Calculated properties

With r²SCAN with independent particles and HSE06's gap, we obtain for SbSeI [Pnma] (gap: HSE06, wavelength: 589, thickness: 500) an ε_∞ (IPA) of 10.82.
Calculations on Na3Zn2Bi3 [Cmcm] with r²SCAN+rVV10 yield a current spin polarization P (majority minus minority) of 0.0 %.
With r²SCAN+rVV10, we obtain for RbMn2AsS [Cmmm] a highest magnetic moment on any atom of 3.90 μB, a saturation magnetic polarisation J_s of 0.00 T and an energy of the lowest non-ferromagnetic order relative to the ferromagnetic state of -500 meV per magnetic atom.
With r²SCAN+rVV10, we obtain for TaNbS2Cl6 [P-1] a heat of formation of -1.45 eV atom⁻¹.
With r2SCAN, we obtain for La3Au4 [R-3] a mass per unit volume of 11.11 g/cm³, an energy above the convex hull of competing phases of -10 meV/atom, a cohesive energy of 4.54 eV atom⁻¹ and a N(E_F) of 0.72 per eV per atom.
With HSEsol, we obtain for RbSnCl3 [R3c] a theoretical minimum direct band gap of 3.59 eV, a mass per unit volume of 3.12 g/cm³ and an energy above the convex hull of competing phases of 13 meV/atom.
Calculations on Ra2CrWO6 [C2/m] with r²SCAN+U+rVV10 yield a mass per unit volume of 9.26 g/cm³.
With r2SCAN, we obtain for Cs2Rb7I9 [Amm2] a magnetic moment of 0.00 μ_B/atom.
Calculations on LaTaO4 [C2/c] with HSE06 yield a magnetic moment of 0.00 μ_B/atom.
With HSE06, we obtain for LuAgF4 [Cm] an average volume per atom of 12.8 A^3/atom.
Calculations on Na2CuAlAs2 [P-4m2] with r2SCAN yield a heat of formation of -0.54 eV atom⁻¹.
With r²SCAN+rVV10, we obtain for GdBi3O6 [C2/m] an average volume per atom of 17.8 A^3/atom.
Calculations on chalcopyrite ZnGeN2 with HSE06 yield an average volume per atom of 11.3 A^3/atom. As measured, ZnGeN2 (Pna21) has a volume of 11.40 Å³/atom (diffraction).
With r²SCAN+rVV10, we obtain for PbPtBr6 [P42/m] a theoretical E_gap of 1.59 eV.
Calculations on Nd3Cu3As4 [I-43d] with r²SCAN+rVV10 yield a heat of formation of -1.00 eV atom⁻¹.
Calculations on Ba2FeO3 [Immm] with r²SCAN+U yield a heat of formation of -2.46 eV atom⁻¹.
Calculations on BaMgNH [P4/nmm] with r2SCAN yield an average volume per atom of 16.6 A^3/atom.
Calculations on NaAgF3 [Pnma] (bands: r2scan) with constrained RPA (on r²SCAN's bands without spin) yield a partially screened Coulomb interaction U of the frontier d bands (cRPA) of 2.6 eV, a correlation strength U/W of the frontier d bands from constrained RPA of 2.17 and an interionic electron-transfer cost normalised to the hopping-induced spread of the orbitals of 2.09.
With HSE06, we obtain for CaAc2Te2F4 [P-3m1] a theoretical minimum direct band gap of 3.70 eV, a mass per unit volume of 6.78 g/cm³ and an energy above the convex hull of competing phases of 3 meV/atom.
With r2SCAN, we obtain for Lu6MnSb2 [P-62m] a mass per unit volume of 9.72 g/cm³, an energy above the convex hull of competing phases of -40 meV/atom, a cohesive energy of 4.42 eV atom⁻¹ and a N(E_F) of 0.47 per eV per atom.
With r2SCAN, we obtain for W2FeSi2 [Immm] (remark: the magnetic order is undecided) a highest magnetic moment on any atom of 0.81 μB, a saturation magnetic polarisation J_s of 0.10 T, a spin polarization ratio at the Fermi energy (absolute value) of 27 % and an energy of the lowest non-ferromagnetic order relative to the ferromagnetic state of 1 meV per magnetic atom.
Calculations on Tl3SbSe4 [I-43m] with HSE06 yield a theoretical minimum direct band gap of 1.29 eV and a theoretical SOC-corrected band gap of 0.94 eV.
Calculations on Cs2KMnO4 [P2_1/m] with a search for the first decomposition (r²SCAN+U), in part estimated by learned potentials yield an energy required to liberate one O2 molecule of 5.76 eV per molecule and a relative mass loss Δm/m_0 for the first O2 release step of 3.8 %.
With HSE06, we obtain for SrBiCuS3 [P4/nmm] a theoretical minimum direct band gap of 0.83 eV.
Calculations on BaSr3Co4O12 [P-1] with r²SCAN+U yield a heat of formation of -1.87 eV atom⁻¹.
Calculations on SnGeTe2 [R3m] with r²SCAN+rVV10 yield a theoretical minimum direct band gap of 0.60 eV.
With r²SCAN+U, we obtain for KTi2F6 [P4/nmm] a heat of formation of -3.45 eV atom⁻¹.
Calculations on IrO2F2 [I4_1md] with r2SCAN yield an energy above the convex hull of competing phases of 230 meV/atom.
Calculations on Ag2HgSiS4 [I-42m] with r2SCAN yield a magnetic moment of 0.00 μ_B/atom.
With HSE06, we obtain for Cs2PtP2 [Cmcm] a theoretical minimum direct band gap of 1.71 eV.
Calculations on Ge2SiO6 [Pmc2_1] with r²SCAN+rVV10 yield a magnetic moment of 0.00 μ_B/atom.
With r²SCAN+rVV10, we obtain for K2ThI6 [P-31m] a magnetic moment of 0.00 μ_B/atom.